- orthorhombic ordered Ba₀.₅Sr₀.₅S₀.₂₅Se₀.₇₅ (space group Pmmm): r²SCAN mean distance from Sr to its 6 nearest neighbours 3.210 Å
- MnCo3Se4 (space group P-43m): LDA (remark: doubtful) formation energy -0.31 eV/atom
- trigonal PtHf₂S₄Se₂ (space group P3m1): r2SCAN+D3(BJ) volume 22.1 Å³/atom
- tetragonal ordered Cd₀.₈Hg₀.₂Te (space group I-4m2): r²SCAN formation energy -0.49 eV/atom
- monoclinic plumbic chloride (space group C2/c), at 4.5 GPa: HSE06+D3(BJ) lowest optical phonon at the zone centre (negative if imaginary) 42.12 cm⁻¹
- rhombohedral ordered AlP₀.₅Sb₀.₅ (space group R3m), at 2 GPa: PET-MAD-S 1.6 (machine-learned potential) mean lattice thermal conductivity at 300 K 21.66 W/(m K), lattice thermal conductivity across the c axis at 300 K 26.82 W/(m K), mean lattice thermal conductivity at 300 K with a single isotope of each element 21.84 W/(m K)
- tetragonal ZnIr₂Zr (space group P4/mmm): MACE-MPA-0 (machine-learned potential) (remark: without LO-TO splitting) highest zone-center phonon frequency 234 cm-1
- tetragonal ZnPtTi (space group P4mm): PBEsol elastic constant C33 216.4 GPa, elastic constant C44 104.5 GPa, Drude plasma energy (mean over directions) 4.433 eV, Drude plasma energy (in the basal plane) 4.766 eV, Drude plasma energy (along c) 3.675 eV, resistivity times mean free path, ρλ (mean over directions) 9.917 10⁻¹⁶ Ω m²
- triclinic AlTeSe (space group P1), on the lattice of ScTeSe: PET-MAD-S 1.6 (machine-learned potential) lowest optical phonon at the zone centre (negative if imaginary) 47.02 cm⁻¹
- monoclinic TlKRb₂I₄ (space group P2/m): PBEsol theoretical band gap 3.33 eV
- monoclinic Al₄AgMg (space group C2/m), +0.8% biaxial strain in the (001) plane: HSE06 volume 17.6 Å³/atom
- trigonal CuCo₂Ni₃ (space group P-3m1): WC density of states within about 0.2 eV of the Fermi level 1.688 states/eV per atom, spin polarisation near the Fermi level -80.63 %, largest spin moment on one atom 1.786 μB
- tetragonal Pd₄Mo (space group I4/m): r²SCAN lowest optical phonon at the zone centre (negative if imaginary) 142.9 cm⁻¹
- monoclinic PbSnMo₂O₈ (space group P2₁): GAM formation energy -1.64 eV/atom
- orthorhombic ruthenium aluminide (space group Pmmn): SOGGA volume 13.6 Å³/atom; vs experiment: RuAl (Pm-3m): volume = 13.39 Å³/atom (diffraction)
- tetragonal ZnPd₂Ta₃ (space group P4mm): r2SCAN+D3(BJ) volume 15.8 Å³/atom
- ScTi2Si2 (space group P4/mbm): PBEsol lowest optical phonon at the zone centre (negative if imaginary) 163.3 cm⁻¹, resistivity from phonons at 300 K (in the basal plane) 73.66 μΩ cm, resistivity from phonons at 300 K (along c) 34.77 μΩ cm, electron-phonon coupling constant λ 0.455, electrons' mean free path at 300 K 2.457 nm
- triclinic phosphorus trichloride (space group P-1): r2SCAN+D3(BJ) (remark: without LO-TO splitting) highest zone-center phonon frequency 502 cm-1
- Sn3Pb5O12 (space group P1): r²SCAN longest distance from O to its first shell of neighbours 2.363 Å
- trigonal Ga₂Fe₂S₅ (space group P-3m1), +1.2% uniaxial strain along [11-20]: rVV10 (remark: not the ground state) net magnetic moment 0.79 μB/atom
- L10 VIr (space group P4/mmm), +1% biaxial strain in the (100) plane: PBEsol lowest optical phonon at the zone centre (negative if imaginary) 173.0 cm⁻¹
- tetragonal AlLi₂BS₄ (space group I-4): r²SCAN mean electron effective mass 0.44 m_e
- tetragonal AIS, -4.5% biaxial strain in the (001) plane, other dimensions held: GAM energy relative to the unstrained cell 36.08 meV/atom, mean in-plane stress, positive in tension -5.213 GPa
- hexagonal Pd₃Ir₃Ge₂Si (space group P-6): PBEsol+DMFT theoretical band gap 0.00 eV